DFT results

At the r2SCAN meta-GGA level, orthorhombic titanium orthosilicate (space group Cmmm) (on the lattice of GeSiO4) shows a calculated direct band gap of 1.549 eV.
According to GW (G₀W₀@PBEsol), 2H-copper gallium oxide (+1.6% biaxial strain in the (0001) plane, other dimensions held) has a calculated band-gap energy of 1.75 eV. In experiments on unstrained CuGaO2 (delafossite), the optical gap is 3.6 eV (direct absorption edge).
At the DFT (PBE) level, KTiPCl (space group R3m) (-4.5% uniaxial strain along [0001]) shows a total magnetic moment per atom of 0.25 μB/atom.
According to GLLB-SC, 1T-HfSe2 (space group P-3m1) has a calculated direct band gap of 2.014 eV. When HfSe2 (P-3m1) is measured, the smallest direct gap is 2.02 eV (1T, reflectivity).
According to MACE-MPA-0 (machine-learned potential), orthorhombic CdHg$_2$Se$_3$ (space group Imm2) (remark: without LO-TO splitting) has a highest-frequency Γ mode without LO–TO splitting of 159 cm^-1.
At the HSE06@PBE level, rutile-type silica shows a calculated direct band gap of 7.848 eV. When it is measured, the optical gap is 8.75 eV (single crystal, 290 K, optical absorption threshold).
At the PET-MAD-S 1.6 (machine-learned potential) level, a two-dimensional crystal of Se$_4$SnTa (+2% biaxial strain in its plane) shows a strain energy E$_s$ of 8.244 meV per atom and an average in-plane stress (tensile positive) of 1.536 N/m.
At the WC level, orthorhombic strontium hafnate (space group Imma) (-3% biaxial strain in the (001) plane) shows a strain energy E$_s$ of 24.42 meV per atom and an average in-plane stress (σ$_{xx}$ + σ$_{yy}$)/2 (tensile > 0) of -10.07 GPa.
According to DFT (PBE), monoclinic ordered Ge$_{1.5}$Si$_{1.5}$N$_4$ (space group C2) has an electron band mass of 0.40 m_e.
According to PBE+D3(BJ), monoclinic ordered Cd$_{0.5}$Hg$_{0.5}$Cl$_2$ (space group C2/m) has a formation energy of -0.95 eV/atom.
According to DFT (PBE), monoclinic Co$_2$LiO$_4$ (space group P2/m) (-0.75% uniaxial strain along [010]) has a unit cell dimension a of 4.876 Å, a unit-cell edge length b of 2.808 Å, a lattice parameter c of 5.155 Å, a ρ$_{calc}$ of 4.721 g/cc, an average nearest-neighbor distance ⟨d$_{NN}$⟩ of 1.922 Å and a shortest O nearest-neighbour distance of 1.879 Å. Measurements on Co2LiO4 (P2/m) find a = 4.865, b = 2.809, c = 5.063 Å (powder, diffraction, on the paper's own axes).
At the DFT (PBEsol) level, trigonal EuGeSb$_2$ (space group P3m1) shows a ⟨v$_F$⟩ of 2.532 10⁵ m/s and a maximum site-projected spin moment of 6.691 μB.